Calculations on Cr3WHf9As (#194) with DFT-PBE yield a volume of 19.3 Å3/atom.
With WC, we obtain for CoHfSi (#216) a volume of 15.8 Å3/atom.
With EAM (force field), we obtain for MgZr3 (#221) a volume of 22.5 Å3/atom.
In the lab, TaMn2 (P63/mmc) shows a volume of 13.26 Å³/atom (diffraction). With DFT-PBEsol, we obtain for TaMn2 (P63/mmc) a volume of 12.7 Å3/atom.
With SevenNet-l3i5 (machine-learned potential), we obtain for NiFeV6 (#200) a volume of 12.7 Å3/atom.
Calculations on ZnCdS2 (#160) with PET-OMAD-S (machine-learned potential) yield a volume of 21.9 Å3/atom.
Calculations on Ir2Si (#194) (under 20 GPa pressure) with DFT-r2SCAN yield a volume of 12.9 Å3/atom.
Experimentally, MnNi (P4/mmm) at ambient pressure has a volume of 11.89 Å³/atom (diffraction). With DFT-r2SCAN, we obtain for L10 MnNi (P4/mmm) (at 6 GPa) (remark: doubtful: the run may have ended in a false, metastable or unconverged electronic or spin state) a volume of 11.6 Å3/atom.
With DFT (LDA), we obtain for Ga2InP3 (#156) a volume of 21.4 Å3/atom.
With DFT-r2SCAN, we obtain for GaBPAs (R3m) a volume of 17.0 Å3/atom.
Experiment gives unstrained SbSI (Pnma) a volume of 29.49 Å³/atom (diffraction). With PBE+D3(BJ), we obtain for SbSI (antimony sulfide iodide) (#11) (uniaxial strain ε = -0.5% along [100]) a volume of 31.6 Å3/atom.
Calculations on KLaTi2O6 (I-42m) with DFT-r2SCAN yield a volume of 11.9 Å3/atom.